r2SCAN+rVV10 gives the P2S8Zn3(111) surface [P-4n2] a semilocal electron affinity of 3.60 eV and a semilocal ionisation energy of 6.24 eV.
r2SCAN+rVV10 predicts that the (0001) face of tungstenite (S2W) [P63/mmc] has a semilocal electron affinity of 4.20 eV and a semilocal ionisation energy of 5.29 eV. Measurements on S2W (R3m) find an electron affinity of 3.62 eV (film, 1 layer, inverse photoemission with UPS) and an ionisation energy of 5.74 eV (film, 1 layer).
r2SCAN+rVV10 gives the Ag2F6Se(110) surface [P42/mnm] a semilocal electron affinity of 3.37 eV and a semilocal ionisation energy of 6.30 eV.
r2SCAN+rVV10 gives the AlNdO4Sr(110) surface [I4mm] (remark: 4f levels left out) a semilocal electron affinity of 2.53 eV and a semilocal ionisation energy of 6.23 eV.
r2SCAN+rVV10 predicts that the ClHOTh(0001) surface [R-3m] has a semilocal electron affinity of 3.76 eV and a semilocal ionisation energy of 7.83 eV.
r²SCAN gives the O6Sm3Tm(21-34) surface [R-3] (remark: 4f levels left out) a semilocal electron affinity of 0.54 eV.
r2SCAN+rVV10 predicts that the Bi3O2Se3(001) surface [I4/mmm] has a semilocal electron affinity of 4.48 eV and a semilocal ionisation energy of 5.07 eV.
r2SCAN+rVV10 gives the F6GaV(01-12) surface [R-3] a semilocal electron affinity of 6.43 eV and a semilocal ionisation energy of 7.57 eV.